DFT results

KNO3 (#56) by PBE -> atomic volume 15 Å³ per atom [experiment: KNO3 (R3m): volume 15.53 Å³/atom (298 K, diffraction)]
RbCdBrCl2 (#65) by HSE06 -> computed band gap 2.9 eV